formula; symmetry; system; functional; volume per atom [Å³/atom]; lab value
Se5 Sn2; C2/m, #12; -; PET-MAD-S 1.6 (machine-learned potential); 30.3; -
CaY2Pt3; P4/mmm; -; r²SCAN; 21.2; -
Pt1 Rh3; Pm-3m, #221; -; PET-MAD-S 1.6 (machine-learned potential); 14.1; -
Ge1 O1; Imm2, #44; at a pressure of 2 GPa; r²SCAN+rVV10; 17.4; -
Ag2 Ca1 In1; Fm-3m, #225; -; rSCAN; 21.5; -
Ag7 Cu1; Fmmm, #69; -; PET-OMAD-S (machine-learned potential); 16.0; -
Fr2K2OI2; I4/mmm; -; r²SCAN; 42.0; -
SrGeNb2O8; C2/m; -; r²SCAN; 15.0; -
Fr2Ag5AuS4; C2/m; -; r²SCAN; 32.1; -
Cs2MgH4; I4/mmm; -; r²SCAN; 19.5; Cs2MgH4 (Pnma): volume 23.59 Å³/atom (diffraction)
Si1 Te2; Ibam, #72; -; LDA; 31.5; -
Ba1 F1 Sc1 Si1; P4/nmm, #129; -0.75% equibiaxial strain in (100); r²SCAN; 24.9; -
CoPt2Pd; P-1; -; r²SCAN; 14.5; -
Ti6AgIn; Pm-3; -; PBEsol; 16.8; -
Hf2 S1 Se2 Te1; P3m1, #156; -; rev-vdW-DF2; 25.7; -
HfSi3C4; R3m; -; GFN1-xTB (tight binding); 12.5; -
Br2 Ca1 Cl2 Cs1 Rb1; I4mm, #107; -; mBEEF; 37.9; -
Cu1 P1 Pt1 S2; Cmc21, #36; -; PET-OMat-S (machine-learned potential); 16.9; -
C4 Nb1 Si1 Ti2; P3m1, #156; -; HSE06; 12.6; -
Au2 Nb2 W1; I4/mmm, #139; -; r²SCAN; 17.2; -
Cs1 I3 Zn1; Cmc21, #36; at a pressure of 3 GPa; PET-MAD-S 1.6 (machine-learned potential); 36.4; -
Ga1 H1 Rb1; R-3m, #166; -; OFR2; 22.9; -
Al4GaAs5; Imm2; -; r²SCAN; 22.9; -
CsNaCdS2; I-4m2; -; LDA+U; 25.5; -
Mn1 N1; I4/mmm, #139; -; optB88-vdW; 8.8; -
GaAl3N3P; Amm2; at 10 GPa; LAK; 12.2; -
B1 N2 Sb1; P-4m2, #115; -; PET-MAD-S 1.6 (machine-learned potential); 10.3; -
Ca1 P1 Zn1; C2/m, #12; uniaxial strain ε = +2% along [010]; HSE06; 21.6; -
Cr1 Nb4; R-3m, #166; -; vdW-DF3-opt1; 16.4; -
GaBNAs; P-6m2; -2% biaxial strain in the (0001) plane; rev-vdW-DF2; 15.7; -
Sn3GeS2Se6; P3m1; +2.4% uniaxial strain along [1-100]; r²SCAN+D3(BJ); 24.9; -
WTaC2; P-3m1; -; HSE06; 10.6; -